Calculated properties

[r2SCAN meta-GGA] CdIn2S4 [Fd-3m]: bulk modulus B = 74 GPa; vs experimental value: bulk modulus = 78 GPa (powder, high-pressure X-ray diffraction)
[r2SCAN meta-GGA] barium neodymium beryllium oxide BaNd2BeO5 [No. 140]: bulk modulus B = 146 GPa